HSE06 predicts that ZnCd3P8 [P1] (remark: doubtful: it includes the strain energy of another functional's geometry) has a mixing energy relative to CdP2 and ZnP2 in the Pna21 structure of 9.633 meV atom⁻¹. SCAN predicts that RuCuIr2 [Fm-3m] (remark: doubtful) has a V/N of 13 Å^3/atom. HSEsol predicts that K3MgCdBiO6 [C2] has a theoretical minimum direct band gap of 3.159 eV, a GH of 50.03 GPa, a Hill-averaged Young's modulus of 127.2 GPa, a Hill-averaged Poisson ratio of 0.271, a longitudinal sound velocity vl (polycrystalline) of 5.372 km s⁻¹ and a transverse wave speed cT in a polycrystalline solid of 3.009 km s⁻¹. BEEF-vdW gives LiYPdSn [F-43m] a V/N of 19 Å^3/atom. PBEsol+SOC predicts that MnWF6 [R-3] has a total magnetic moment per atom of 0.4 μB per atom. r2SCAN predicts that Sr4TeSe3 [Pmmm] has a ρ_calc of 4.552 g/cm^3, a ⟨dNN⟩ of 3.154 angstrom, a lattice constant a of 4.506 angstrom, a b of 6.401 angstrom, a lattice parameter c of 9.041 angstrom and a mean distance d_avg of the 6 nearest atoms from the Te site of 3.252 angstrom. PET-OMat-S+D3(BJ) (machine-learned potential) predicts that Be4Zn4S7Se [P3m1] has a bulk modulus K of 84 GPa. SevenNet-l3i5 (machine-learned potential) predicts that RbMg4SbBi2 [P4/mmm] has a c44 of 3.08 GPa, a Hill-averaged Poisson ratio of 0.363, a longitudinal sound velocity vl (polycrystalline) of 2.338 km s⁻¹, a transverse wave speed cT in a polycrystalline solid of 1.086 km s⁻¹ and a Debye temperature ΘD from the average sound velocity of 114.0 K. PBEsol gives Be2Mg2SeTe3 [R3m] a V/N of 26 Å^3/atom. rVV10 gives CaThI4Br2 [C2] a formation energy of -1.9 eV/atom. r2SCAN+rVV10 gives Si3Te4 [R-3m] a V/N of 26 Å^3/atom. r2SCAN predicts that rhombohedral LaCuO3 (uniaxially strained by -2.4% along [0001]) has a lattice constant a of 5.531 angstrom, a lattice parameter c of 12.86 angstrom, a ρ_calc of 7.324 g/cm^3, a ⟨dNN⟩ of 2.051 angstrom, a shortest Cu nearest-neighbour distance of 1.944 angstrom and a maximum first-shell bond length around copper of 1.944 angstrom. In the lab, unstrained LaCuO3 (R-3c) shows a = 5.499, c = 13.217 Å (diffraction).